With PET-MAD-S 1.6+D3(BJ) (machine-learned potential), we obtain for Sr2ZnPBi [Cmc21] (at 4 GPa) an atomic volume of 26.0 Å^3/atom.
With PBEsol, we obtain for Cu$_5$Ti [No. 216] (uniaxially strained by +1.5% along [110]) an atomic volume of 12.4 Å^3/atom.
Calculations on Rn [Fm-3m] with HSE06+D3 yield an atomic volume of 77.1 Å^3/atom.
With HSE06, we obtain for Au$_4$RbFr$_3$ [No. 47] an atomic volume of 42.1 Å^3/atom.
With r2SCAN, we obtain for NaK$_2$GeOF$_5$ [No. 107] (+0.75% equibiaxial strain in (110)) an atomic volume of 13.9 Å^3/atom.
Calculations on Cu$_3$Pt$_2$Co [No. 47] with PET-OMat-S (machine-learned potential) yield an atomic volume of 13.1 Å^3/atom.
Calculations on C$_{17}$Fe$_5$PdO$_{16}$ [No. 2] with r²SCAN+D3(BJ) yield an atomic volume of 14.3 Å^3/atom.
With LDA, we obtain for CoIrAgCu [Pmm2] an atomic volume of 12.9 Å^3/atom.
Calculations on AgCaSe$_2$ [No. 123] with PBEsol yield an atomic volume of 22.7 Å^3/atom.
With HSE06+D3, we obtain for ScHTeSe [No. 36] an atomic volume of 24.4 Å^3/atom.
With r2SCAN, we obtain for AlPb$_4$Ca$_5$ [No. 123] (at a pressure of 0.5 GPa) an atomic volume of 28.5 Å^3/atom.
With PET-MAD-S 1.6 (machine-learned potential), we obtain for Mo$_5$W$_4$Nb [No. 123] (uniaxially strained by +1% along [001]) an atomic volume of 16.1 Å^3/atom.
With PET-OMat-S (machine-learned potential), we obtain for WCrMo [No. 115] an atomic volume of 15.1 Å^3/atom.
Calculations on Ni$_3$CuBa$_2$P$_8$ [No. 115] (uniaxially strained by -2.4% along [110]) with r2SCAN yield an atomic volume of 17.6 Å^3/atom.
With PBEsol, we obtain for TaLu$_2$N$_3$O [No. 71] an atomic volume of 13.0 Å^3/atom.
With PBEsol, we obtain for PdRuHf$_2$P$_2$ [No. 40] an atomic volume of 17.3 Å^3/atom.
With r2SCAN, we obtain for Na$_3$SbO$_4$ [No. 217] an atomic volume of 13.3 Å^3/atom. When Na3SbO4 (P2/c) is measured, the volume is 12.21 Å³/atom (diffraction).
Calculations on Cu$_4$U$_2$As$_5$ [No. 139] with r2SCAN yield an atomic volume of 17.7 Å^3/atom.
With r2SCAN, we obtain for Sr2HfSnO6 [C2/m] an atomic volume of 13.5 Å^3/atom.
Calculations on Ga$_3$Cd$_2$ZnV [No. 12] with PBEsol yield an atomic volume of 17.4 Å^3/atom.
Calculations on MgCdHg2Se4 [I-42m] (+1% biaxial strain in the (110) plane) with HSE06 yield an atomic volume of 28.9 Å^3/atom.
Calculations on InZn$_3$Y$_4$ [No. 166] (-1% equibiaxial strain in (11-20)) with r2SCAN yield an atomic volume of 23.4 Å^3/atom.
With HSE06, we obtain for Fe7Ga [I4/mmm] (remark: doubtful) an atomic volume of 12.6 Å^3/atom.
Calculations on CoMnGe [No. 189] with r2SCAN (remark: doubtful: it relaxed to a cell whose proportions differ from the given one's by over 8%) yield an atomic volume of 13.1 Å^3/atom.
With PBEsol, we obtain for YCo2Ge2 [I4/mmm] an atomic volume of 15.2 Å^3/atom.
Calculations on Sb$_4$GaN$_4$As [No. 119] with r2SCAN yield an atomic volume of 18.5 Å^3/atom.
Calculations on Cs2AgAuS2 [P-6m2] with vdW-DF3-opt1 yield an atomic volume of 28.3 Å^3/atom.
With r²SCAN-L, we obtain for alpha-PbCsBr$_3$ an atomic volume of 41.5 Å^3/atom. As measured, it has a volume of 40.45 Å³/atom (diffraction).
Calculations on InRu$_2$Nb [No. 225] with r²SCAN-L yield an atomic volume of 16.2 Å^3/atom.
With MACE-MPA-0+D3(BJ) (machine-learned potential), we obtain for TaBiPb$_2$O$_6$ [No. 12] an atomic volume of 15.2 Å^3/atom.
With PET-OMat-S (machine-learned potential), we obtain for V2CoAl [Immm] an atomic volume of 12.6 Å^3/atom.
With r²SCAN+SOC, we obtain for AlIn$_5$As$_4$Sb$_2$ [No. 156] an atomic volume of 29.7 Å^3/atom.